LaYSbBi (space group R3m), As at the Sb position (As_Sb), 1 in 7
functional: HSE06
energy of substitution: -0.5 eV

ordered Hf0.75Ti0.25S2 (space group R-3m)
functional: PET-OMat-S+D3(BJ) (machine-learned potential)
lowest optical phonon frequency at Γ (imaginary shown as negative): 45.38 cm⁻¹

CoPt2Ni, slab cut parallel to the (100) plane, about 9 Å thick ({110} on the underlying tetragonal axes), with Sn for the outermost Pt
functional: PBEsol
magnetization M: 0.5 μ_B/atom

Au5Cu (space group P-62m), (10-10) surface plane, 4.2 Å film
functional: HSE06
work function: 5.3 eV

NaRhS2 (space group R-3m), neutral vacant S site (Va_S), 28-atom cell
functional: evGW0@PBEsol
calculated largest energy gap near the Fermi level: 1.499 eV
calculated energy gap between occupied and unoccupied states: 1.499 eV

Sr4GeTeI2 (space group P2/m), neutral Ge on the I site (Ge_I) (site 1 of 2), 32-atom cell
functional: r²SCAN
average outward displacement of the defect's nearest neighbors: -0.237 Å
max. displacement of host atoms: 0.286 Å

chalcopyrite MgSiP2
functional: PBEsol
calculated largest energy gap near the Fermi level: 1.142 eV
calculated energy gap between occupied and unoccupied states: 1.142 eV
measured: band gap 2.34 eV (chalcopyrite, UV-vis-NIR transmittance)

Ta2W4PS9Se2 (space group P1), far pair
functional: HSE06+D3(BJ)
electronic DOS in a window of about ±0.4 eV centered on the Fermi energy: 0.328 states/eV per atom

Sr4S3 (space group R-3m)
functional: rev-vdW-DF2
electronic DOS in a window of about ±0.2 eV centered on the Fermi energy: 0.267 states/eV per atom

CaSc2Pd2 (space group P4/mbm), (100) surface plane, 3.9 Å film
functional: optPBE-vdW
remark: doubtful: it includes the strain energy of another functional's geometry
surface energy per unit area: 1.2 J/m^2

ordered CdGe0.5Si0.5P2 (space group I-4), Sn at the P position (Sn_P), 1 in 20
functional: r2SCAN+D3(BJ)
remark: doubtful: it includes the strain energy of another functional's geometry
energy of substitution: 1.9 eV

EuFe2Si2 (space group I4/mmm), Hf at the Eu position (Hf_Eu), 1 in 5
functional: PBEsol
remark: doubtful
energy of substitution: -0.1 eV

K2Sc2As2O (space group I4/mmm), Sr at the K position (Sr_K), 1 in 10
functional: PBEsol
electronic DOS in a window of about ±0.4 eV centered on the Fermi energy: 0.106 states/eV per atom

HfTiSi (space group Pnma), (010) surface, 3.6 Å film
functional: r²SCAN
electronic DOS in a window of about ±0.2 eV centered on the Fermi energy: 1.679 states/eV per atom

Ga6NP3As2 (space group Pm)
functional: GFN1-xTB (tight binding)
G_Hill: 35.35 GPa
polycrystalline Young's modulus (Hill): 90.07 GPa
νH: 0.274
empirically estimated Vickers hardness: 5.338 GPa
aggregate compressional wave velocity VP: 5.084 km s⁻¹
speed of sound (shear waves, polycrystal): 2.836 km s⁻¹

SrMgSn (space group Pnma), (001) surface plane, 4.4 Å film
functional: HSE06
calculated E_gap: 1.0 eV

SiS2 (space group Pna21), (100) surface plane, 11.7 Å film
functional: optB88-vdW
calculated E_gap: 1.4 eV

MnCo3 (space group P-6m2)
functional: r²SCAN
remark: doubtful
lowest optical phonon frequency at Γ (imaginary shown as negative): 44.66 cm⁻¹

V2CdCl6 (space group C2/m), free-standing 2D crystal, 2 layers
functional: r2SCAN+rVV10
remark: not the ground state
electron effective mass: 0.65 m_e

In6As5Sb (space group P-4m2)
functional: PBEsol
formation energy per atom: -0.2 eV per atom

HfTaGe (space group I4/mmm), (100) surface plane, 7.7 Å film
functional: HSE06
remark: doubtful: it includes the strain energy of another functional's geometry
surface energy per unit area: 2.6 J/m^2

YGaAl2 (space group P4/mmm), Si at the Al position (Si_Al), 1 in 16
functional: r2SCAN+SOC
electronic DOS in a window of about ±0.4 eV centered on the Fermi energy: 0.327 states/eV per atom

HgBiAs (space group P3m1), neutral Hg vacancy, 27-atom cell, from the pure elements
functional: r²SCAN
defect formation enthalpy ΔHf: 0.2 eV

Cr2MnPd9 (space group P4/mmm), Cu substituting for Pd (site 3 of 4), 1 in 36
functional: PBEsol
remark: doubtful
total spin moment per cell: 37.38 μ_B

TiPdSi (space group Pnma), Zr at the Ti position (Zr_Ti), 1 in 8
functional: LDA
remark: doubtful: it includes the strain energy of another functional's geometry
energy of substitution: -0.3 eV

Mg2ZrO4 (space group C2/m)
functional: HSE06
minimum interatomic distance: 1.959 Å

PbCdBr2I2 (space group C2/m), free-standing 2D crystal, 3 layers
functional: r2SCAN+D3(BJ)
ionisation energy: 6.7 eV

GeSi3C3Sn (space group P1), P at the C position (P_C) (site 6 of 6), 1 in 12
functional: HISS
electronic DOS in a window of about ±0.4 eV centered on the Fermi energy: 0.125 states/eV per atom

MnAuZn6 (space group P4/mmm)
functional: HSE06
K0: 86 GPa

Al3BP3As (space group Pmm2), Sn at the P position (Sn_P) (next to 2 Al and 2 B), 1 in 12
functional: GW (G0W0 from HSE06)
calculated largest energy gap near the Fermi level: 0.513 eV
calculated energy gap between occupied and unoccupied states: 0.513 eV

Mg3YPd4 (space group P4/mmm)
functional: PBEsol
electronic DOS in a window of about ±0.4 eV centered on the Fermi energy: 0.395 states/eV per atom

Nb4W3Mo4, slab cut parallel to the (110) plane, about 9 Å thick (on the ordered crystal's own axes), with Co for the outermost W
functional: LDA
calculated E_gap: 0.0 eV